First-principles data

We ran r2SCAN on Mn₂NiCuAs₂ (Pmn2₁) and found that its average volume per atom is 14.4 A^3/atom. Experimentally, TlCo2S2 (I4/mmm) has a volume of 18.13 Å³/atom (diffraction). We ran r2SCAN on ThCr2Si2-type TlCo₂S₂ and found that its average volume per atom is 18.8 A^3/atom. We ran r2SCAN0 on Na2ThF6 (P321) and found that its average volume per atom is 12.9 A^3/atom. When Mo2MnCo2Ga (R-3m) is calculated with r2SCAN, the average volume per atom is 13.1 A^3/atom. We ran HSE06 on Rb₂AlF₅ (P4/mmm) and found that its average volume per atom is 18.5 A^3/atom. In the lab, Sr2IrO4 (I41/acd) shows a volume of 13.89 Å³/atom (diffraction). We ran r2SCAN on Sr₂IrO₄ (Cmce) and found that its average volume per atom is 13.9 A^3/atom. We ran r2SCAN+rVV10 on GdOI (Pmmn) and found that its average volume per atom is 27.5 A^3/atom. Experiment gives SrSO4 (Pnma) a volume of 12.79 Å³/atom (diffraction). We ran r2SCAN on SrSO₄ (Cmcm) and found that its average volume per atom is 14.5 A^3/atom. We ran r2SCAN on KCuVSe₃ (Cmcm) and found that its average volume per atom is 22.7 A^3/atom. We ran r2SCAN+U+rVV10 on NaVF3 (R-3c) and found that its average volume per atom is 12.3 A^3/atom. When BiCdO2Cl (P21/m) is measured, the volume is 18.65 Å³/atom (293 K, diffraction). When BiCdO₂Cl (P2₁/m) is calculated with PBE, the average volume per atom is 20.8 A^3/atom. We ran HSE06 on La₂BiH₃ (C2/m) and found that its average volume per atom is 19.2 A^3/atom. We ran r2SCAN+rVV10 on TlAuF4 (I4/mcm) and found that its average volume per atom is 17.6 A^3/atom. We ran r2SCAN on AlVBO₄ (Pnma) and found that its average volume per atom is 8.5 A^3/atom. When Cs3MnBr5 (I4/mcm) is measured, the volume is 39.83 Å³/atom (diffraction). When Cs₃MnBr₅ (Cmcm) is calculated with r2SCAN+rVV10, the average volume per atom is 35.4 A^3/atom. We ran PBE on Nb₂Mn₃Ga (P6₃/mmc) and found that its average volume per atom is 13.9 A^3/atom. When SrMnHf2O6 (Pmn21) is calculated with r2SCAN+U, the average volume per atom is 12.7 A^3/atom. When Sr₃Bi₂ (R3̄c) is calculated with PBE, the average volume per atom is 46.8 A^3/atom. We ran r2SCAN+rVV10 on K₅CuSb₂ (R3̄m) and found that its average volume per atom is 34.9 A^3/atom. We ran PBE on Sc₂TiMnC₄ (Immm) and found that its average volume per atom is 10.7 A^3/atom. We ran r2SCAN+rVV10 on Li₂MgSnSe₄ (I4̄2m) and found that its average volume per atom is 25.2 A^3/atom. We ran r2SCAN on BeB2O4 (Cc) and found that its average volume per atom is 7.1 A^3/atom. When Na9W2N7 (R3) is calculated with r2SCAN, the average volume per atom is 17.0 A^3/atom. When Ba2CoSbO6 (Fm-3m) (no spin) is calculated with r2SCAN+U, the average volume per atom is 12.7 A^3/atom. We ran r2SCAN+U on MnCrO₅ (C2/c) and found that its average volume per atom is 12.5 A^3/atom. We ran r2SCAN+rVV10 on delafossite AgScO2 (R-3m) and found that its average volume per atom is 13.6 A^3/atom. We ran r2SCANh on WSeS (R3m) and found that its average volume per atom is 20.2 A^3/atom. We ran r2SCAN+U on AlU₃O₆(OH)₆ (R3̄) and found that its average volume per atom is 11.3 A^3/atom. We ran r2SCAN on Co₃MnS₈ (R3̄) and found that its average volume per atom is 15.2 A^3/atom. When Au₃Se₂Br (Cmcm) is calculated with r2SCAN+rVV10, the average volume per atom is 24.8 A^3/atom. When GeP2 (Pbam) is calculated with r2SCAN, the average volume per atom is 22.6 A^3/atom. We ran r2SCAN+U on CsCoO₂ (C2) and found that its average volume per atom is 18.1 A^3/atom.